Computed values

Task: estimate the PBEsol result for the ZnSnAsP (010) surface in No. 9 (4.1 Å film).
Answer: ionization energy 5.21 eV

Q: What does HSE06@PBE give for the wurtzite MgTe (10-10) surface (16.0 Å film)?
A: The ionization energy is 6.31 eV.

Q: What does LDA give for a sheet of WSSe in R3m (2 layers) (remark: doubtful)?
A: The ionization energy is 4.75 eV.

Q: What does PBE give for a (0001) slab of CaMg2Sb2 (about 8 Å thick, with Cd for the outermost Mg)?
A: The ionization energy is 4.08 eV.

Task: estimate the HSE06 result for a (001) slab of PbTe (about 10 Å thick).
Answer: ionization energy 4.75 eV

Q: What does PBEsol give for a sheet of PbSe?
A: The ionization energy is 4.40 eV.

Q: What does SCAN give for a two-dimensional structure of BN in No. 187 (3 layers)?
A: The ionization energy is 6.03 eV.

Task: estimate the HSE06@PBE result for a two-dimensional structure of orthorhombic GeSe (2 layers).
Answer: ionization energy 4.80 eV
Measurements on GeSe (orthorhombic (GeS-type, Pnma)) find an ionisation energy of 5.47 eV (photoemission).

Task: estimate the LDA result for a two-dimensional structure of orthorhombic GeS (3 layers).
Answer: ionization energy 4.85 eV
As measured, GeS (orthorhombic (GeS-type, Pnma)) has an ionisation energy of 5.7 eV (photoemission).

Task: estimate the LDA result for the phenacite-type Ge3N4 (0001) surface (6.1 Å film).
Answer: ionization energy 6.48 eV

Task: estimate the LDA result for the ordered Ge0.25Si0.75 (100) surface in No. 31 (3.9 Å film, hydrogen-capped).
Answer: ionization energy 4.97 eV

Q: What does WC give for the (100) surface of GaPO4 in I-4 (4.9 Å film)?
A: The ionization energy is 8.18 eV.

Task: estimate the vdW-DF-cx result for a (10-11) slab of CaZn2Sb2 (about 14 Å thick).
Answer: ionization energy 3.91 eV

Q: What does PBEsol give for the ordered In0.5Al0.5P0.5As0.5 (11-20) surface in No. 160 (12.2 Å film)?
A: The ionization energy is 5.16 eV.

Task: estimate the PBEsol result for the (110) surface of zinc-blende SnC in F-43m (7.1 Å film, hydrogen-capped).
Answer: ionization energy 4.56 eV

Q: What does HSE06@PBE give for a two-dimensional structure of Sn2BiSb3Te8 in No. 8 (1 layer)?
A: The ionization energy is 4.94 eV.